At the PBE level, the Pd-Ni compound PdNi [R-3m] shows a density of 10.27 g/cm³, a mean distance to the nearest neighbour of 2.628 Å, a lattice constant a of 2.698 Å, a lattice constant c of 12.70 Å and a shortest distance from Pd to another atom of 2.628 Å.
At the PBEsol level, AgLi3H8N4 [I-4] shows a density of 2.427 g/cm³, a mean distance to the nearest neighbour of 1.309 Å, a lattice constant a of 4.875 Å, a lattice constant c of 11.10 Å and a mean distance from the Ag site to its 14 nearest neighbours of 2.568 Å.
According to r²SCAN, the scandium aluminum gallium nitride Sc2AlGa3N6 [P2/m] has a density of 5.685 g/cm³, a mean distance to the nearest neighbour of 2.123 Å, a lattice constant a of 5.247 Å, a lattice constant b of 3.056 Å, a lattice constant c of 7.470 Å and a β of the conventional cell of 90.22 °.
At the PBEsol level, In2Ga2P3Sb [Pm] shows a density of 4.946 g/cm³, a mean distance to the nearest neighbour of 2.447 Å, a lattice constant a of 5.788 Å, a lattice constant b of 4.087 Å, a lattice constant c of 8.285 Å and a β of the conventional cell of 90.17 °.
At the rev-vdW-DF2 level, V2SbTe2 [P63/mmc] shows a density of 6.823 g/cm³, a mean distance to the nearest neighbour of 2.701 Å, a lattice constant a of 3.741 Å, a lattice constant c of 19.23 Å and a mean distance from the V site to its 7 nearest neighbours of 2.802 Å.
According to PBE, TlBr [F-43m] has a density of 4.478 g/cm³, a mean distance to the nearest neighbour of 3.247 Å, a lattice constant a of 7.499 Å and a mean distance from the Br site to its 4 nearest neighbours of 3.247 Å. Experiment gives TlBr (cubic, Pm-3m) a density of 7.56 g/cm³ (298 K).
According to PBEsol, FeB-type HfSi [Pnma] has a density of 10.28 g/cm³, a mean distance to the nearest neighbour of 2.568 Å, a lattice constant a of 6.826 Å, a lattice constant b of 3.759 Å, a lattice constant c of 5.201 Å and a mean distance from the Hf site to its 7 nearest neighbours of 2.733 Å. Experiment gives it a density of 10.27 g/cm³ (FeB type) and a = 6.889, b = 3.772, c = 5.223 Å (diffraction, on the paper's own axes).
According to rev-vdW-DF2, the zinc cadmium lead oxide Zn2CdPbO4 [P4mm] has a density of 6.959 g/cm³, a mean distance to the nearest neighbour of 2.111 Å, a lattice constant a of 4.015 Å and a mean distance from the Zn site to its 4 nearest neighbours of 2.060 Å.
According to PBEsol, the indium aluminum antimonide InAl5Sb6 [P3m1] has a density of 4.499 g/cm³, a mean distance to the nearest neighbour of 2.685 Å, a lattice constant a of 4.388 Å, a lattice constant c of 21.70 Å and a mean distance from the Sb site to its first shell of neighbours of 2.691 Å.
At the r²SCAN level, K5LiS3 [P-62m] shows a density of 1.752 g/cm³, a mean distance to the nearest neighbour of 2.815 Å, a lattice constant a of 8.380 Å, a lattice constant c of 4.654 Å and a mean distance from the Li site to its 3 nearest neighbours of 2.361 Å.
According to PBEsol, Mo4N3 [I4/mmm] has a density of 9.386 g/cm³, a mean distance to the nearest neighbour of 2.109 Å, a lattice constant a of 4.234 Å, a lattice constant c of 8.406 Å and a mean distance from the Mo site to its first shell of neighbours of 2.125 Å.
At the PBEsol level, HfTa2C2Si [P-3m1] shows a density of 12.36 g/cm³, a mean distance to the nearest neighbour of 2.280 Å, a lattice constant a of 3.144 Å, a lattice constant c of 9.298 Å and a mean distance from the Hf site to its 6 nearest neighbours of 2.291 Å.
According to PBEsol, the tin tungsten rhenium sulfide Sn2WReS8 [Pmm2] (remark: doubtful: the cells may differ in a second way, such as a distortion that only some of them made, so their differences needn't come from the stated change) has a density of 5.998 g/cm³, a mean distance to the nearest neighbour of 2.316 Å, a lattice constant a of 3.157 Å, a lattice constant b of 9.454 Å, a lattice constant c of 8.015 Å and a mean distance from the Re site to its 6 nearest neighbours of 2.361 Å.
At the PBE level, the tin germanide SnGe [F-43m] shows a density of 5.290 g/cm³, a mean distance to the nearest neighbour of 2.692 Å, a lattice constant a of 6.216 Å and a mean distance from the Sn site to its 4 nearest neighbours of 2.692 Å.
At the PBEsol level, the Y-Pt compound YPt5 [P6/mmm] shows a density of 16.61 g/cm³, a mean distance to the nearest neighbour of 2.721 Å, a lattice constant a of 5.276 Å, a lattice constant c of 4.415 Å and a mean distance from the Pt site to its first shell of neighbours of 2.667 Å.
According to PBEsol, Ga2SbAs [P3m1] (P3m1 site ordering, fraction of unlike pairs = 12%) has a density of 5.455 g/cm³, a mean distance to the nearest neighbour of 2.524 Å, a lattice constant a of 4.154 Å and a lattice constant c of 27.39 Å.